At the r²SCAN level, GaBP2 (space group R3m) (+0.5% biaxial strain in the (10-10) plane) shows a cell volume per atom of 15.9 Å³ per atom. At the PET-OMAD-S+D3(BJ) (machine-learned potential) level, Al4CO4 (space group Cmc21) (-0.5% biaxial strain in the (001) plane) shows a cell volume per atom of 12.2 Å³ per atom. When unstrained Al4CO4 (Cmc21) is measured, the volume is 12.46 Å³/atom (diffraction). At the MACE-MPA-0 (machine-learned potential) level, CoIrZrMg (space group F-43m, #216) (+1.5% biaxial strain parallel to (110)) shows a lowest zone-center optical phonon frequency (negative if imaginary) of 153.1 cm-1. According to GGA-PBEsol, Ga2LiKS4 (space group I-4, #82) has a formation energy of -0.98 eV atom⁻¹. According to PET-MAD-S 1.6 (machine-learned potential), LuCuIn3 (space group I4mm) has a cell volume per atom of 22.0 Å³ per atom. At the r²SCAN level, Mg3BN3 (space group P4/mmm, #123) (remark: doubtful) shows an orientationally averaged effective hole mass (harmonic average) of 1.037 m₀. According to GGA-PBEsol, CuCaO2 (space group P4/mmm, #123) (-2% strain applied along the [100] axis) has a density of states within about 0.2 eV of the Fermi energy of 0.173 states/eV per atom, a ⟨v_F⟩ of 6.772 10⁵ m/s, an energy relative to the unstrained structure of 3.851 meV atom⁻¹ and a uniaxial stress σ (positive in tension) of -5.493 GPa. At the HSE level, HgZn2S2Te (space group P3m1) shows a computed smallest valence-to-conduction band gap at the same k-point of 0.792 eV. According to GGA-PBEsol, LaTeF (space group P-6m2, #187) has a bulk modulus B_0 of 77 GPa. According to HSE, Rb2TlI3 (space group Immm) (-1.5% biaxial strain in the (001) plane) (remark: without LO-TO splitting) has a highest-frequency Γ mode without LO–TO splitting of 89 cm-1. According to GGA-PBEsol, SnAg4Au (space group Pm, #6) has a cell volume per atom of 17.8 Å³ per atom. At the GGA-PBEsol level, GaNaFr2Cl5F (space group I4mm, #107) (shear strain of +3.6% between the [110] and [001] directions) shows an energy relative to the unstrained structure of 1.722 meV atom⁻¹ and a shearing stress of 0.598 GPa.